DFT results

ordered Hg0.2Zn0.8Se0.6Te0.4 (C2, no. 5) / Stillinger-Weber (force field) / mean atomic volume: 26 A^3/atom
In6MnZr3 (Pm, no. 6) / PET-OMat-S (machine-learned potential) / mean atomic volume: 22 A^3/atom
NbTe2 (Cm, no. 8) / r2SCAN+D3(BJ)-ATM / mean atomic volume: 27 A^3/atom; vs expt.: NbTe2 (C2/m): volume 26.20 Å³/atom (diffraction)
CrMoW (P4/nmm, no. 129) / r2SCAN / mean atomic volume: 14 A^3/atom